First-principles data

tetragonal ordered CsSr0.5Ca0.5As (P-4m2, #115) by HSE -> calculated energy band gap 1.88 eV
Zn3CdBi2P2N8 (P1), on the lattice of Zn3CdIn2P2N8 by HSE -> calculated E_g (direct) 2.543 eV
tetragonal CuScS2 (I-42d, #122) by DD-PBE0 -> calculated E_g (direct) 2.288 eV [experiment: CuScS2 (P3m1): smallest direct gap = 2.3 eV (optical absorption)]
trigonal RaCd2Bi2 (P-3m1, #164) by r²SCAN -> ρ_calc 7.963 g/cm^3, mean distance to the closest neighbouring atom 3.132 Å, unit cell dimension a 4.973 Å, c 8.460 Å, mean distance between the bismuth site and the 4 closest atoms 3.012 Å
monoclinic ordered Sc0.25In0.25Al0.5N (P2/m, #10) by DFT-LDA -> average volume per atom 9.8 Å³ per atom
tetragonal RuPt4 (I4/m, #87) by SevenNet-l3i5 (machine-learned potential) -> C44 92.90 GPa, VRH Poisson's ratio 0.375, polycrystalline P-wave velocity 4.293 km/s, speed of sound (shear waves, polycrystal) 1.922 km/s, Θ_D (elastic) 260.5 K
tetragonal BaCa4Cd (P4/mmm, #123), +1.5% (001) biaxial strain by GGA-PBEsol (remark: without LO-TO splitting) -> highest-frequency Γ mode without LO–TO splitting 174 cm⁻¹
tetragonal ordered Na0.5Li0.5ScTe2 (I-4, #82) by HSE -> calculated E_g (direct) 2.997 eV
Y2ZnTiO6 (R-3) by GGA-PBEsol (remark: without LO-TO splitting) -> highest-frequency Γ mode without LO–TO splitting 713 cm⁻¹
wurtzite MgSe (P63mc, #186) by r2SCANh -> calculated energy band gap 3.90 eV [experiment: MgSe (zinc blende, F-43m): band gap = 4.05 eV (300 K)]
rhombohedral SrB2PtO6 (R-3, #148), under 6 GPa pressure by HLE16 -> average high-frequency dielectric constant 4.367, directionally averaged long-wavelength refractive index 2.090, birefringence (n_e − n_o) -0.516
RbK3Zn2As2H2 (Pm), -3.6% uniaxial strain along [001] by GGA-PBEsol -> minimum optical phonon frequency ω_min at the Γ point (imaginary modes negative) 47.23 cm⁻¹, average high-frequency dielectric constant 6.066, directionally averaged long-wavelength refractive index 2.463
rhombohedral ordered Cd0.2Zn0.8Se0.8Te0.2 (R3m, #160) by r²SCAN -> average volume per atom 25.0 Å³ per atom
CsKAg2O4 (C2) by MS2 (remark: doubtful) -> m_h* (harmonic average over directions) 3.448 m₀
rhombohedral CdInPS (R3m, #160) by GGA-PBEsol -> minimum optical phonon frequency ω_min at the Γ point (imaginary modes negative) 45.94 cm⁻¹
orthorhombic ordered Hf0.25Zr0.5Ti0.25N (Pmmm, #47) by GGA-PBEsol -> density of electronic states g(E) within roughly 0.2 eV on either side of the Fermi level 0.353 states/eV per atom, modulus of rigidity (Hill average) 167.9 GPa, Young's modulus (Voigt–Reuss–Hill average) 418.0 GPa, VRH Poisson's ratio 0.244, polycrystalline P-wave velocity 7.578 km/s, speed of sound (shear waves, polycrystal) 4.408 km/s
tetragonal YLuNi2Sb2 (P-4m2, #115), superlattice with a 1 + 1 repeat by DFT-LDA -> ΔH_f -0.97 eV atom⁻¹
trigonal W2MnSe4Te2 (P3m1, #156) by r²SCAN (remark: not the ground state) -> density of electronic states g(E) within roughly 0.2 eV on either side of the Fermi level 0.149 states/eV per atom, spin polarization ratio near the Fermi energy 56.56 %, maximum atom-resolved spin moment 3.425 μ_B
orthorhombic Ga2SeTe2 (Imm2, #44) by mBJ -> m_h* (harmonic average over directions) 0.883 m₀
GaSb3Se3Te3 (Pm) by rVV10 -> average volume per atom 30.0 Å³ per atom
monoclinic In2AlAs3 (Cm, #8) by GGA-PBEsol -> ρ_calc 6.113 g/cm^3, mean distance to the closest neighbouring atom 2.625 Å, unit cell dimension a 5.568 Å, length of lattice vector b 5.560 Å, c 8.448 Å, conventional unit cell angle β 90.03 deg
tetragonal CrLi8 (I4/mmm, #139), same cell size and shape as CrAu8 by HSE -> density of electronic states g(E) within roughly 0.2 eV on either side of the Fermi level 0.265 states/eV per atom, spin polarization ratio near the Fermi energy -14.06 %, maximum atom-resolved spin moment 4.452 μ_B
trigonal TlGa3Al2Sb6 (P3m1, #156) by GGA-PBEsol (remark: without LO-TO splitting) -> highest-frequency Γ mode without LO–TO splitting 314 cm⁻¹
cubic LaPdSb (F-43m, #216) by GGA-PBEsol -> ΔH_f -1.12 eV atom⁻¹